Calculated properties

At the DFT (PBEsol) level, KSbSe2 (P-1) shows a theoretical band-gap energy of 1.3 eV.
According to HSE06, corrected for spin-orbit coupling, half-Heusler hafnium nickel stannide has a theoretical E$_{g}$ (direct) of 1.23 eV.
At the HSEsol level, geikielite (magnesium titanium trioxide) (R$\bar{3}$, #148) shows a high-frequency relative permittivity of 4.13.
According to HSE06 hybrid DFT, calcium dicarbide (I4/mmm, #139) has a heat of formation of 0.0 eV per atom. Experimentally, it has a formation enthalpy of -59.8 kJ/mol (C11, 298 K).
At the rVV10 level, tetragonal thallium indium telluride shows a heat of formation of -0.3 eV per atom.
At the vdW-DF-cx level, RbTiO(PO4) (Pna21) shows an a of 12.975 Å, a b of 6.522 Å and a lattice parameter c of 10.551 Å. Experiment gives it a = 12.995, b = 6.518, c = 10.582 Å (diffraction, on the paper's own axes).
At the G₀W₀@r2SCAN level, Nb$_{3}$Se$_{5}$Cl$_{7}$ (P2$_{1}$/m, #11) (on the r2SCAN+rVV10 structure) shows a theoretical E$_{g}$ (direct) of 2.30 eV. As measured, it has a band gap of 1.49 eV (monoclinic, 300 K).
At the HSEsol level, gadolinium hexaboride (Pm$\bar{3}$m, #221) shows a bulk modulus B$_{0}$ of 186 GPa. Measurements on GdB6 (Pm-3m) find a bulk modulus of 190 GPa (single crystal, 298 K, X-ray compression).
According to HSE06 hybrid DFT, VAg$_{2}$I$_{3}$O$_{11}$ (Pbca, #61) has a theoretical band-gap energy of 2.7 eV.
At the revTPSS level, thallium gallium ditelluride (I4/mcm, #140) shows a v$_{L}$ of 2.61 km/s, a transverse acoustic velocity of 1.55 km/s and a Debye temp. of 163 K. In experiments on it, the Debye temperature is 155 K (TlSe type).
According to RPBE, D022 niobium trialuminide has an a of 3.876 Å and a lattice parameter c of 8.683 Å. As measured, it has a = 3.832, c = 8.597 Å (D0_22, polycrystal, about 0.9 at.% Ni dissolved, X-ray diffraction).
According to HISS, lanthanum dititanate (P2$_{1}$, #4) (on the r2SCAN structure) has a theoretical E$_{g}$ (direct) of 5.25 eV. In the lab, La2Ti2O7 (P21) shows a band gap of 3.8 eV (monoclinic perovskite).
According to r2SCAN0, defect chalcopyrite mercury gallium sulfide has a V/N of 23 Å³ per atom. When it is measured, the volume is 22.21 Å³/atom (diffraction).
According to SCAN, the barium lanthanum indium sulfide BaLa$_{2}$In$_{2}$S$_{7}$ (Pbam, #55) has a theoretical band-gap energy of 1.7 eV.
At the PET-OMATPES (a learned potential that was trained on r2SCAN), at its own relaxed structure and not DFT's level, lithium nitrate (R$\bar{3}$c, #167) shows a V/N of 9 Å³ per atom.
At the HSEsol level, PdCrO2 (R-3m) shows a shear modulus (isotropic average) of 82.4 GPa, an E (polycrystalline average) of 218 GPa, a Poisson coefficient ν in the isotropic approximation of 0.326, a C11 of 284 GPa, a C12 of 112 GPa and a C13 of 152 GPa.
According to r2SCANh, V$_{2}$CAs MAX phase has an a of 3.098 Å and a lattice parameter c of 11.173 Å. Measurements on it find a = 3.11, c = 11.3 Å (MAX phase).
At the vdW-DF2 level, iridarsenite (IrAs2) (P21/c) shows a heat of formation of -0.3 eV per atom.
At the HSE06 hybrid DFT level, rock-salt MgS (Fm-3m) shows a theoretical E$_{g}$ (direct) of 4.86 eV.
According to r2SCAN+rVV10, CaC2-type lutetium dicarbide has an a of 3.541 Å and a lattice parameter c of 6.011 Å. In the lab, LuC2 (I4/mmm) shows a = 3.563, c = 5.964 Å (diffraction).
According to B3LYP, KFeO2 (Pbca) has a theoretical band-gap energy of 4.7 eV.
At the r2SCAN0 level, Li2TiGeO5 (P4/nmm) shows a theoretical band-gap energy of 6.8 eV.
According to vdW-DF2, the barium iron selenide BaFe$_{2}$Se$_{3}$ (Pnma, #62) (remark: in its own antiferromagnetic order) has a net magnetization of 0.0 Bohr magnetons per atom.
At the optB86b-vdW level, CuBa$_{2}$TeO$_{6}$ (C2/m, #12) shows a theoretical band-gap energy of 0.6 eV.